First-principles data

[GFN1-xTB (tight binding)] rock-salt indium nitride (Fm-3m), P = 10 GPa: cell volume per atom = 13.4 Å3/atom [measured: InN (P63mc) at ambient pressure: volume = 15.39 Å³/atom (diffraction)]
[PBE] Hf2MoTi2N5 (Imm2): E_f = -1.36 eV per atom
[PBE+D3(BJ)] WReS3Se (P3m1): cell volume per atom = 17.6 Å3/atom
[PET-OMAD-S+D3(BJ) (machine-learned potential)] Hf2ZrSe6 (P-3m1), ε_biax = -3% in the (0001) plane: E(ε) − E(0) = 15.65 meV/atom, average of the two in-plane principal stresses (tension taken as positive) = -3.821 GPa